When Ti₃MoSi₄ [Pm] is calculated with PBE, the unit-cell edge length a is 4.975 Å, the lattice parameter b is 3.669 Å, the c is 6.434 Å, the mass density is 4.976 g/cm3, the average nearest-neighbor distance is 2.475 Å and the β angle of the conventional unit cell is 90.61 °.

We ran PBEsol on GaAlP₂ [P3m1] and found that its unit-cell edge length a is 3.844 Å, its c is 6.328 Å, its mass density is 3.253 g/cm3, its average nearest-neighbor distance is 2.358 Å, its d_min(P–first shell) is 2.357 Å and its longest P–neighbour distance in the first coordination sphere is 2.374 Å.

When PbSrHf2O6 [Pmm2] is calculated with PBE, the unit-cell edge length a is 4.148 Å, the lattice parameter b is 8.319 Å, the c is 4.213 Å, the mass density is 8.543 g/cm3, the average nearest-neighbor distance is 2.166 Å and the d_min(Pb–first shell) is 2.537 Å.

We ran PBE on TmMnSi₃ [Cmmm] and found that its unit-cell edge length a is 3.887 Å, its lattice parameter b is 21.89 Å and its c is 3.929 Å.

We ran PBE on V₂NiP₃ [C2/m] and found that its unit-cell edge length a is 12.28 Å, its lattice parameter b is 3.230 Å, its c is 8.206 Å and its β angle of the conventional unit cell is 102.3 °.

We ran PBE on ZnGePAs [I2₁2₁2₁] (+1% uniaxial deformation along [010]) and found that its unit-cell edge length a is 5.579 Å, its lattice parameter b is 5.700 Å, its c is 11.09 Å, its mass density is 4.595 g/cm3, its average nearest-neighbor distance is 2.407 Å and its d_min(Ge–first shell) is 2.382 Å.

When beta-Si3N4 [P63/m] (started as P63/m) is calculated with PBEsol, the unit-cell edge length a is 7.628 Å, the c is 2.912 Å, the mass density is 3.176 g/cm3, the average nearest-neighbor distance is 1.737 Å and the shortest interatomic distance involving Si is 1.734 Å. Experimentally, it has a = 7.608, c = 2.911 Å (β (hP14)) and a density of 3.2 g/cm³ (β, whisker).

When cubic perovskite BaZrO₃ is calculated with PBEsol, the unit-cell edge length a is 4.191 Å, the mass density is 6.240 g/cm3 and the average nearest-neighbor distance is 2.269 Å. Measurements on it find a = 4.188 Å (powder X-ray diffraction) and a density of 6.26 g/cm³ (cubic, theoretical (X-ray) density).

We ran PBEsol on WMo₂N₃ [P-6m2] and found that its unit-cell edge length a is 2.848 Å, its c is 8.539 Å, its mass density is 11.57 g/cm3 and its average nearest-neighbor distance is 2.156 Å.

When In₄Ga₂P₃As₃ [Cm] ((001) in-plane biaxial strain of +1.5%) is calculated with LDA, the unit-cell edge length a is 18.15 Å, the lattice parameter b is 4.150 Å, the c is 8.112 Å, the mass density is 5.121 g/cm3, the average nearest-neighbor distance is 2.479 Å and the d_min(As–first shell) is 2.464 Å.

When NiSbTe₄ [P2/m] ((010) in-plane biaxial strain of -0.8%) is calculated with PBE+D3(BJ), the unit-cell edge length a is 5.216 Å, the lattice parameter b is 4.019 Å, the c is 7.347 Å, the mass density is 7.455 g/cm3, the average nearest-neighbor distance is 2.692 Å and the d_min(Sb–first shell) is 2.991 Å.

We ran PBE+D3(BJ) on 2H-WSe2 [P63/mmc] (-0.8% uniaxial strain along [1-100]) and found that its unit-cell edge length a is 3.259 Å, its c is 12.79 Å, its mass density is 9.604 g/cm3, its average nearest-neighbor distance is 2.528 Å, its d_min(W–first shell) is 2.528 Å and its longest W–neighbour distance in the first coordination sphere is 2.534 Å. Experiment gives unstrained WSe2 (2H, P63/mmc) a = 3.286 Å. Experiment gives unstrained WSe2 (hexagonal, P63/mmc) a density of 9 g/cm³.

When Ge₂CO₆ [C2] ((001) in-plane biaxial strain of -1.6%) is calculated with PBEsol, the unit-cell edge length a is 7.567 Å, the lattice parameter b is 4.861 Å, the c is 5.347 Å, the mass density is 4.277 g/cm3, the average nearest-neighbor distance is 1.547 Å and the d_min(C–first shell) is 1.393 Å.

When Ni3Si5As [P3m1] is calculated with PBEsol, the unit-cell edge length a is 3.811 Å, the c is 9.789 Å, the mass density is 5.278 g/cm3 and the average nearest-neighbor distance is 2.325 Å.

We ran PBEsol on Na₂ZnGeO₄ [C222₁] and found that its unit-cell edge length a is 7.684 Å, its lattice parameter b is 7.729 Å, its c is 7.296 Å, its mass density is 3.801 g/cm3 and its average nearest-neighbor distance is 1.916 Å.

We ran r2SCAN on alpha-WB (-3% uniaxial deformation along [110]) and found that its unit-cell edge length a is 3.090 Å, its c is 17.11 Å, its mass density is 15.84 g/cm3, its average nearest-neighbor distance is 2.065 Å, its d_min(B–first shell) is 1.868 Å and its longest B–neighbour distance in the first coordination sphere is 1.868 Å. In experiments on unstrained WB (I41/amd), the density is 15.2 g/cm³ (298 K). In experiments on unstrained WB (tetragonal, I41/amd), a = 3.11, c = 16.92 Å.

When GaInAsSb [Pmm2] is calculated with PBE, the unit-cell edge length a is 4.359 Å, the lattice parameter b is 4.391 Å, the c is 6.214 Å, the mass density is 5.322 g/cm3, the average nearest-neighbor distance is 2.625 Å and the d_min(Ga–first shell) is 2.571 Å.

When HfZrTi₂S₈ [Cmm2] is calculated with PBE, the unit-cell edge length a is 8.495 Å, the lattice parameter b is 8.505 Å, the c is 7.143 Å, the mass density is 4.002 g/cm3, the average nearest-neighbor distance is 2.397 Å and the d_min(S–first shell) is 2.332 Å.

We ran PBE on Ga2Al2AsP3 [Fmm2] (+1% uniaxial strain along [010]) and found that its unit-cell edge length a is 7.870 Å, its lattice parameter b is 7.950 Å, its c is 11.07 Å, its mass density is 3.466 g/cm3, its average nearest-neighbor distance is 2.399 Å and its d_min(Ga–first shell) is 2.389 Å.

When TaN [P6₃/mmc] ((11-20) in-plane biaxial strain of -0.5%) is calculated with r2SCAN, the unit-cell edge length a is 2.943 Å, the c is 5.616 Å, the mass density is 15.30 g/cm3, the average nearest-neighbor distance is 2.203 Å, the d_min(N–first shell) is 2.203 Å and the longest N–neighbour distance in the first coordination sphere is 2.209 Å. In the lab, unstrained TaN (P63/mmc) shows a = 3.048, c = 4.918 Å (diffraction). In the lab, unstrained TaN (hexagonal, P-62m) shows a density of 14.36 g/cm³ (theoretical (X-ray) density).

When HfNb₂TiC₄ [C2/m] ((100) in-plane biaxial strain of -1.5%) is calculated with r2SCAN, the unit-cell edge length a is 10.62 Å, the lattice parameter b is 3.123 Å, the c is 5.408 Å, the mass density is 8.649 g/cm3, the average nearest-neighbor distance is 2.204 Å and the d_min(Ti–first shell) is 2.208 Å.

We ran PBEsol on SiO2 [P1] (-2.4% biaxial strain in the (001) plane) and found that its unit-cell edge length a is 4.820 Å, its lattice parameter b is 6.942 Å, its c is 7.243 Å, its mass density is 1.984 g/cm3, its average nearest-neighbor distance is 1.618 Å and its d_min(Si–first shell) is 1.606 Å. As measured, unstrained SiO2 (α-tridymite, triclinic (pseudo-orthorhombic), P1) has a density of 2.281 g/cm³.

When hexagonal PrH₃O₃ is calculated with PBE, the unit-cell edge length a is 6.536 Å, the c is 3.738 Å, the mass density is 4.609 g/cm3 and the average nearest-neighbor distance is 1.197 Å. Experimentally, PrH3O3 (P63/m) has a = 6.48, c = 3.77 Å (Y(OH)3 type) and a density of 4730 kg/m³, or 4.73 g/cm³ (hexagonal).

We ran r2SCAN on Zr₄TiO₁₀ [Immm] and found that its unit-cell edge length a is 3.573 Å, its lattice parameter b is 5.035 Å, its c is 17.74 Å, its mass density is 5.961 g/cm3 and its average nearest-neighbor distance is 2.151 Å.